First-principles data

β-lithium gallate, r²SCAN-relaxed geometry | r2SCAN with independent particles and HSE06's gap, at 589 nm | refractive index n: 1.74 | birefringence Δn: 0.0124; vs measured: refractive index = 1.7477 (single crystal, at 500 nm, least principal value)
N6H24Sb4S3O12F12 (P3, trigonal) | HSEsol (remark: of the electrons alone, at long wavelengths) | refractive index n: 1.56 | birefringence Δn: 0.0119
MgAl2O4 spinel (Fd-3m) | HSE06+D3 (remark: of the electrons alone, at long wavelengths) | refractive index n: 1.69 | birefringence Δn: 0.000; vs measured: refractive index = 1.72 (mean index)
Mn2BiO5 (Pbam, orthorhombic), crystal structure from r2SCAN with D4 dispersion | HSE06 (remark: on the structure from r²SCAN+D4, of the electrons alone, at long wavelengths) | refractive index n: 2.52 | birefringence Δn: 0.260
lanthanum magnesium titanate (La2MgTiO6) (P21/c, monoclinic), crystal structure from r2SCAN with D4 dispersion | r2SCAN (remark: of the electrons alone, at long wavelengths) | refractive index n: 2.19 | birefringence Δn: 0.0329
barium pentatitanate (BaTi5O11) (P21/c, monoclinic), crystal structure from r2SCAN with D4 dispersion | r2SCAN (remark: of the electrons alone, at long wavelengths) | refractive index n: 2.33 | birefringence Δn: 0.0711
neodymium aluminate perovskite (R-3c, rhombohedral) | r2SCAN0 (remark: of the electrons alone, at long wavelengths) | refractive index n: 1.97 | birefringence Δn: 0.0243
Bi2O2Se (I4/mmm), on the r2SCAN structure | r2SCAN with independent particles and HSE06's gap, at long wavelengths | refractive index n: 3.19 | birefringence Δn: 0.327
Ba2ZnSi2O7 (C2/c) | PBE+D3 (remark: of the electrons alone, at long wavelengths) | refractive index n: 1.78 | birefringence Δn: 0.0279
strontium germanate (SrGeO3) (Pm-3m, cubic), lattice parameters and atomic positions from r2SCAN+rVV10 | r2SCAN (remark: of the electrons alone, at long wavelengths) | refractive index n: 2.06 | birefringence Δn: 0.000
pyrite iron disulfide (Pa-3, cubic) | PBE (remark: of the electrons alone, at long wavelengths) | refractive index n: 4.52 | birefringence Δn: 0.000; vs measured: refractive index = 2.6 (at 550 nm)
LiFePO4 (Pnma) | RPBE (remark: of the electrons alone, at long wavelengths) | refractive index n: 1.89 | birefringence Δn: 0.0930; vs measured: refractive index = 1.702 (triphylite, at 589 nm, greatest principal value), size of the birefringence = 0.008 (triphylite)
aluminum arsenide (AlAs), r²SCAN-relaxed geometry | r2SCAN with independent particles and r2SCAN's gap, at 589 nm | refractive index n: 3.20 | birefringence Δn: 0.000; vs measured: refractive index = 3.2 (sphalerite, at 540 nm)
calcium metaniobate (CaNb2O6) (Pbcn, orthorhombic) | revPBE+D3 (remark: of the electrons alone, at long wavelengths) | refractive index n: 2.16 | birefringence Δn: 0.138; vs measured: refractive index = 2.19 (along c, immersion in S-Se melts)
T′-phase neodymium cuprate, geometry optimized at the r²SCAN+U level | HSE06 (remark: on the structure from r²SCAN+U, of the electrons alone, at long wavelengths) | refractive index n: 2.17 | birefringence Δn: 0.272
LiI (Fm-3m) | HSE06+D3 (remark: of the electrons alone, at long wavelengths) | refractive index n: 2.03 | birefringence Δn: 0.000; vs measured: refractive index = 1.955 (NaCl type, at 589 nm, 291 K)
chalcopyrite zinc tin phosphide (I-42d, tetragonal), r²SCAN-relaxed geometry | r2SCAN with spin-orbit coupling (remark: by independent particles and with the shift to HSE06's gap, at long wavelengths) | refractive index n: 3.14 | birefringence Δn: 0.0217
rutile-type manganese(II) fluoride | PBEsol+U (remark: of the electrons alone, at long wavelengths, on the crystal relaxed again in that) | refractive index n: 1.58 | birefringence Δn: 0.0319; vs measured: refractive index = 1.4 (single crystal, at 6000 nm), size of the birefringence = 0.029 (at 632 nm)
tetragonal strontium molybdate | BLYP (remark: of the electrons alone, at long wavelengths) | refractive index n: 1.86 | birefringence Δn: 0.00305; vs measured: refractive index = 1.94 (scheelite, single crystal)
K2Mo3O10 (C2/c) | r2SCAN (remark: of the electrons alone, at long wavelengths) | refractive index n: 1.77 | birefringence Δn: 0.0883
HgIn2Te4 (I-42m) | r2SCAN+D3 (remark: of the electrons alone, at long wavelengths) | refractive index n: 3.13 | birefringence Δn: 0.0281
nickel tantalate (NiTa2O6) (P42/mnm, tetragonal), r²SCAN-relaxed geometry | HSE06 (remark: on the structure from r²SCAN, of the electrons alone, at long wavelengths) | refractive index n: 2.20 | birefringence Δn: 0.101
green phase CuHo2BaO5 | HSEsol (remark: of the electrons alone, at long wavelengths) | refractive index n: 2.07 | birefringence Δn: 0.0591
V4Ba3O13 (C2/c, monoclinic), crystal structure from r2SCAN with D4 dispersion | r2SCAN (remark: of the electrons alone, at long wavelengths) | refractive index n: 1.83 | birefringence Δn: 0.0550
zinc-blende boron phosphide (F-43m, cubic), r²SCAN-relaxed geometry | r2SCAN with independent particles and HSE06's gap, at 589 nm | refractive index n: 2.95 | birefringence Δn: 0.000; vs measured: refractive index = 3.34 (at 458 nm, 298 K, Brewster angle)
magnesium thiogallate (MgGa2S4) (C2/c, monoclinic) | PBE0 (remark: of the electrons alone, at long wavelengths) | refractive index n: 2.22 | birefringence Δn: 0.0836
Bi4Ge3O12 (I-43d) | r2SCANh (remark: of the electrons alone, at long wavelengths) | refractive index n: 1.99 | birefringence Δn: 0.000; vs measured: refractive index = 2.15 (mean index)
Sr(NO3)2 (Pa-3) | r2SCANh (remark: of the electrons alone, at long wavelengths) | refractive index n: 1.55 | birefringence Δn: 0.000; vs measured: refractive index = 1.586 (single crystal, at 589 nm)
dolomite (calcium magnesium carbonate) | RPBE (remark: of the electrons alone, at long wavelengths) | refractive index n: 1.64 | birefringence Δn: 0.185; vs measured: refractive index = 1.64 (dolomite, orientation-averaged, visible, relative to air), size of the birefringence = 0.177 (dolomite)
NH6AsO4 (I-42d) | PBEsol (remark: of the electrons alone, at long wavelengths) | refractive index n: 1.60 | birefringence Δn: 0.0956; vs measured: refractive index = 1.58 (in the basal plane, approximate)
orthorhombic cesium lead bromide | PBE+D3 (remark: of the electrons alone, at long wavelengths) | refractive index n: 2.09 | birefringence Δn: 0.0440
cubic barium zirconate (Pm-3m, cubic), crystal structure from r2SCAN with D4 dispersion | r2SCAN (remark: of the electrons alone, at long wavelengths) | refractive index n: 2.12 | birefringence Δn: 0.000